First-principles data

crystal; symmetry; case; method; remark; result; measured
BeHg2Te3; Cmc21; -; DFT-HSE06; -; enthalpy of formation -0.3 eV/atom; -
Ba3Lu4O9; R32; +1% biaxial strain in the (0001) plane; DFT-PBEsol; -; average volume per atom 16 A^3/atom; unstrained Ba3Lu4O9 (R3): volume = 16.24 Å³/atom (diffraction)
InGa6As5Sb2; Imm2; at 1.5 GPa; DFT-r2SCAN; -; min. optical phonon freq. at Γ (imag. as negative) 33.48 cm-1; -
Sc₂LaAl₉; R3̄m; -; HSE12+SOC; -; near-Fermi-level density of states (DOS, window half-width ≈ 0.4 eV) 0.389 states/eV per atom; -
SrCu₂O₂; I4₁/amd; ε = +2% along [001], all other strain components zero; mBEEF; -; theoretical Eg (direct) 2.158 eV; unstrained SrCu2O2 (tetragonal, I41/amd): band gap = 3.3 eV (direct)
MgCd7SSe7; P3m1; -1% biaxial strain in the (0001) plane; PET-OMAD-S+D3(BJ) (machine-learned potential); -; average volume per atom 26 A^3/atom; -
LiTaIrAl; F4̄3m; at 8 GPa; Hartree-Fock; -; theoretical bandgap 6.3 eV; -
AuAsS; Cm; -; TM; doubtful: it includes the strain energy of another functional's geometry; enthalpy of formation 0.1 eV/atom; -
Hf₂TaReS₄Se₄; C2/m; -; rVV10; -; "near-Fermi-level density of states (DOS, window half-width ≈ 0.4 eV) 0.515 states/eV per atom; arithmetic mean of the Voigt and Reuss shear moduli 26.68 GPa; VRH Young's modulus 65.70 GPa; VRH Poisson's ratio 0.231"; -
Zn₂SnGeSb₄; I4̄; -; DFT-HSE06; -; average volume per atom 30 A^3/atom; -
Cu3AsSe4; P-43m; at 1.5 GPa; DFT-PBEsol; without LO-TO splitting; highest phonon wavenumber at q = 0 (without LO–TO splitting) 228 cm-1; -
KClF2; R-3m; -; r2SCAN+D4; -; me* 1.35 mₑ; -
vanadium ditelluride; P3̄m1; [11̄00]–[0001] shear strain: +1.2%; r2SCAN+D3(BJ); doubtful: the cells may be in different spin or electronic states, so their differences needn't come from the stated change; min. optical phonon freq. at Γ (imag. as negative) 79.01 cm-1; -
InAl₅As₃Sb₃; P3m1; -; DFT (LDA); doubtful: the gap is so narrow that the bands may be inverted; harmonic average of the effective mass of holes over crystal directions 0.142 mₑ; -
Li₂RaSiS₄; I4̄2m; -; DFT-PBEsol; -; "harmonic average of the effective mass of holes over crystal directions 0.992 mₑ; arithmetic mean of the Voigt and Reuss shear moduli 20.64 GPa; VRH Young's modulus 53.56 GPa; C11 73.74 GPa; C12 37.02 GPa"; -
CsLuSe₂; P6₃/mmc; constrained to the CsLuS₂ lattice; r2SCAN+D3(BJ)-ATM; -; "min. optical phonon freq. at Γ (imag. as negative) 39.77 cm-1; ⟨ε∞⟩ 5.641; polarization-averaged long-wavelength refractive index 2.375; refractive index difference ne − no -0.143"; -
Ta₂W₂Cu; C2/m; -; DFT-PBEsol; -; enthalpy of formation 0.2 eV/atom; -
Ir₄Bi₄TeSe₃; R3; -; HISS; -; bulk modulus B 138 GPa; -
Tl4SbPBi2; I-4; on the lattice of In4SbPBi2; MACE-MPA-0 (machine-learned potential); without LO-TO splitting; highest phonon wavenumber at q = 0 (without LO–TO splitting) 256 cm-1; -
Ti₂W₃C₂N₃; P6̄m2; -; DFT-PBEsol; -; resistivity ρ at 300 K 65 μΩ cm; -
InCdSb; P6₃mc; -; DFT-HSE06; without LO-TO splitting; highest phonon wavenumber at q = 0 (without LO–TO splitting) 123 cm-1; -
CaLaIr₂; Fm3̄m; -; DFT-PBEsol; -; "near-Fermi-level density of states (DOS, window half-width ≈ 0.2 eV) 0.536 states/eV per atom; Fermi-surface average of vF 6.373 10⁵ m/s; free-carrier plasma energy averaged over all directions 5.684 eV; orientationally averaged ρλ figure of merit 11.14 10⁻¹⁶ Ω m²"; -
Au5In; C2/m; -; DFT-PBEsol; -; enthalpy of formation -0.1 eV/atom; -
tantalum dioxide; P3̄m1; -; rVV10; -; "near-Fermi-level density of states (DOS, window half-width ≈ 0.2 eV) 0.747 states/eV per atom; Fermi-surface average of vF 2.975 10⁵ m/s"; -
molybdenum triselenide; P6₃22; -; DFT-r2SCAN; -; min. optical phonon freq. at Γ (imag. as negative) -99.62 cm-1; -
LaBiO2Se; P21/m; -; DFT-HSE06; -; average distance d_avg from Se to the 11 nearest atoms 3.375 Å; -
Na₆AgAuO₂; P6̄m2; -; DFT-PBEsol; -; "C11 24.10 GPa; C12 10.15 GPa; C13 2.11 GPa; C33 56.28 GPa; C44 -4.79 GPa"; -
AuGeSb; P213; -; PET-OMat-S (machine-learned potential); -; bulk modulus B 71 GPa; -
HfNi₄Au; F4̄3m; -; vdW-DF-C09; -; theoretical bandgap 0.0 eV; -
CrFeIr₂; I4̄m2; -; PET-OMat-S (machine-learned potential); -; "C44 223.3 GPa; VRH Poisson's ratio 0.212; isotropic aggregate VP 5.461 km s⁻¹; speed of sound (shear waves, polycrystal) 3.303 km s⁻¹; θD from the mean sound velocity 464.4 K"; -
VAu₄; C2/m; -; DFT-r2SCAN; -; "minimum distance from Au to its nearest neighbors 2.824 Å; distance from gold to the furthest atom in its first coordination sphere 3.021 Å"; -
Ir₃Li; P4/mmm; -; DFT-PBEsol; -; "C33 67.36 GPa; C44 136.9 GPa; free-carrier plasma energy averaged over all directions 6.497 eV; free-carrier plasma energy in the ab plane 6.951 eV; Drude plasma energy ħω_p along the c axis 5.478 eV; orientationally averaged ρλ figure of merit 7.132 10⁻¹⁶ Ω m²"; -